DFT results

Formula & Symmetry & Case & Method & Result & experiment \\
\hline
Heusler AlAu2Sc & - & compare: mixture & LDA & volume in the local-density approximation 16.76 Å^3/atom; E_f (LDA) -0.773 eV per atom & - \\
zirconium vanadium carbide (Zr3V3C) & No. 227 & compare: mixture & LDA & volume in the local-density approximation 15.37 Å^3/atom; E_f (LDA) -0.213 eV per atom; maximum atomic moment m_max within the LDA 0.00 μB & - \\
Ag5Li8 γ-brass & - & compare: mixture & LDA & volume in the local-density approximation 15.21 Å^3/atom; E_f (LDA) -0.206 eV per atom & - \\
LiSr2Zn & Amm2 & compare: mixture & LDA & volume in the local-density approximation 30.99 Å^3/atom; E_f (LDA) -0.061 eV per atom & - \\
rock salt HfN & No. 225 & compare: structure & LDA & volume in the local-density approximation 11.15 Å^3/atom; E_f (LDA) -2.106 eV per atom & volume 11.53 Å³/atom (diffraction), formation enthalpy -88.2 kcal/mol, or -1.91 eV/atom (B1, 298 K) \\
zirconium palladium antimonide (ZrPdSb) & No. 62 & compare: mixture & LDA & volume in the local-density approximation 18.76 Å^3/atom; E_f (LDA) -0.813 eV per atom & volume 19.17 Å³/atom (diffraction) \\
CaCu9Ga2 & I41/amd & compare: mixture & LDA & volume in the local-density approximation 13.02 Å^3/atom; E_f (LDA) -0.129 eV per atom & - \\
calcium palladium arsenide (CaPd2As2) & No. 139 & compare: mixture & LDA & volume in the local-density approximation 18.01 Å^3/atom; E_f (LDA) -0.788 eV per atom & - \\
L21 InAu2Sc & - & compare: mixture & LDA & volume in the local-density approximation 18.11 Å^3/atom; E_f (LDA) -0.694 eV per atom & volume 18.73 Å³/atom (diffraction) \\
Sc-Hf compound ScHf & No. 187 & compare: elements & LDA & volume in the local-density approximation 21.33 Å^3/atom; E_f (LDA) 0.008 eV per atom; maximum atomic moment m_max within the LDA 0.00 μB & - \\
strontium nickel arsenide (SrNi5As3) & No. 63 & compare: elements & LDA & volume in the local-density approximation 14.20 Å^3/atom; E_f (LDA) -0.589 eV per atom & - \\
Ca-Ag compound Ca3Ag5 & No. 189 & compare: mixture & LDA & volume in the local-density approximation 21.96 Å^3/atom; E_f (LDA) -0.291 eV per atom & - \\